DFT results

1. ErTeI [Pmmn]: r²SCAN+rVV10 shear modulus G 16 GPa, Young's modulus E 38 GPa
2. CuNi₉O₁₀ [P-1]: r²SCAN+U shear modulus G 91 GPa, Young's modulus E 239 GPa
3. Ca₈N₅ [C2/m]: r2SCAN shear modulus G 26 GPa, Young's modulus E 67 GPa
4. Tb₃MgCd₂ [Cmmm]: r2SCAN shear modulus G 27 GPa, Young's modulus E 69 GPa
5. ordered In₀.₂Ga₀.₈Sb [Imm2]: r²SCAN+rVV10 shear modulus G 32 GPa, Young's modulus E 79 GPa
6. HoPO₄ [I4₁/amd]: r²SCAN+rVV10 shear modulus G 71 GPa, Young's modulus E 187 GPa [observed: Young's modulus 170 GPa (polycrystal, 98% dense)]
7. TaNbMo [Fmm2]: r²SCAN+rVV10 shear modulus G 65 GPa, Young's modulus E 177 GPa
8. CaAc₂Ge₂ [P4/mbm]: r²SCAN+rVV10 shear modulus G 41 GPa, Young's modulus E 97 GPa
9. TlEr₃Te₂ [Immm]: r²SCAN+rVV10 shear modulus G 36 GPa, Young's modulus E 91 GPa
10. AgCu2TaS4 [P-42m]: r2SCAN shear modulus G 20 GPa, Young's modulus E 50 GPa
11. AcVO4 [P21/c]: r²SCAN+rVV10 shear modulus G 43 GPa, Young's modulus E 112 GPa
12. Mg₅Sn₂ [P4₂/mnm]: r²SCAN+rVV10 shear modulus G 15 GPa, Young's modulus E 40 GPa